Computed values

GGA-PBE predicts that PbHgTe2 (space group R-3m, rhombohedral) (pressure: 1 GPa) has a cell volume per atom of 31.3 Å3/atom.
GGA-PBE predicts that SrAgSi3 (space group I4mm) has a compression modulus of 72 GPa.
SevenNet-0+D3(BJ) (machine-learned potential) gives titanium orthosilicate (space group P-6m2, hexagonal) a minimum optical phonon frequency ω_min at the Γ point (imaginary modes negative) of -57.08 cm^-1.
GGA-PBEsol gives CdSiAs2 (space group I-42d) (on the lattice of ZnSiAs2) (remark: without LO-TO splitting) a maximum zone-center phonon frequency (no LO-TO splitting) of 436 cm^-1.
PET-MAD-S 1.6 (machine-learned potential) gives CsAuCuCl3 (space group Ama2, orthorhombic) (ε_[100] = -1.6%, uniaxial) an energy relative to the unstrained structure of 0.674 meV/atom and a uniaxial stress (+ tensile, − compressive) of -0.479 GPa.
PBE+D3(BJ) predicts that Ta4TeSe7 (space group P3m1) has a cell volume per atom of 21.6 Å3/atom.
DFT-LDA gives Ta2Nb2AsBi3 (space group C2) (+1% biaxial strain in the (001) plane) a maximum first-shell bond length around bismuth of 2.920 Å and a strain component in the direction normal to (001) of -0.432 %.
SevenNet-0 (machine-learned potential) gives barium sulfite (space group P21/m, monoclinic) a cell volume per atom of 17.1 Å3/atom.
PET-OMat-S (machine-learned potential) gives ordered GeS0.2Se0.2Te0.6 (space group Cm, monoclinic) (ε_[010] = +1%, uniaxial) an energy relative to the unstrained structure of 0.356 meV/atom and a uniaxial stress (+ tensile, − compressive) of 0.463 GPa.
GGA-PBEsol gives ordered CoGe0.25Si0.75 (space group R3, rhombohedral) a cell volume per atom of 10.9 Å3/atom.
PET-OMAD-S (machine-learned potential) predicts that an atomically thin sheet of molybdenum disulphide (both in-plane lattice constants changed by +1.6%) has a minimum optical phonon frequency ω_min at the Γ point (imaginary modes negative) of 256.6 cm^-1.
MACE-MPA-0 (machine-learned potential) gives zinc-blende germanium carbide (-1% equibiaxial strain in (001)) a cell volume per atom of 12.2 Å3/atom.
PBE+D3(BJ) predicts that NbWSe3Te (space group P3m1, trigonal) has a single-crystal elastic constant C33 of 69.53 GPa, a single-crystal elastic constant C44 of 16.84 GPa and a Poisson's ratio (Hill) of 0.272.
DFT-LDA predicts that BiNbSe4 (space group P-6m2, hexagonal) (-3.6% equibiaxial strain in (0001)) has a near-Fermi-level density of states (DOS, window half-width ≈ 0.2 eV) of 0.847 states/eV per atom.
SevenNet-l3i5 (machine-learned potential) gives NaBiTi2O6 (space group Fm-3m) a ΔE_f of -2.33 eV per atom.
PBE+D3(BJ) gives VW2NbS8 (space group Pmm2, orthorhombic) (-1.5% equibiaxial strain in (010)) a unit-cell parameter a of 3.140 Å, a b of 11.92 Å, a lattice constant c of 5.448 Å, a mass per unit volume of 6.252 g/cm^3, an average nearest-neighbor distance of 2.381 Å and a shortest V–neighbor distance in the first coordination shell of 2.341 Å.
DFT-LDA predicts that WC-type molybdenum monocarbide (ε_[0001] = +0.5%, uniaxial) has a cell volume per atom of 10.0 Å3/atom.
GGA-PBE predicts that Mn3Fe2RuAs3 (space group Amm2, orthorhombic) (ε_[100] = +0.8%, uniaxial) has a maximum first-shell bond length around manganese of 2.882 Å and an average strain perpendicular to the loading direction of -0.344 %.
r²SCAN predicts that CsNbWO6 (space group Imma, orthorhombic) has a computed electronic band gap of 3.13 eV. Experimentally, CsNbWO6 (alloy, Fd-3m) has a band gap of 3.5 eV (diffuse reflectance).
DFT-LDA gives a sheet of BiAsSeTe2 an electron affinity χ of 4.79 eV.
GGA-PBE gives ScInO3 (space group P63/mmc) a cell volume per atom of 13.4 Å3/atom.
GGA-PBEsol predicts that cubic cadmium sulphide (space group F-43m, cubic) (+1.5% biaxial strain in (111), no Poisson relaxation) has an energy relative to the unstrained structure of 4.023 meV/atom and an average in-plane stress (σ_xx + σ_yy)/2 (tensile > 0) of 1.997 GPa.
GGA-PBEsol predicts that thallium(I) fluoride (space group F-43m, cubic) has an electron band mass of 0.52 mₑ.
GGA-PBEsol predicts that an atomically thin sheet of thallium(I) iodide has an electron affinity χ of 2.64 eV.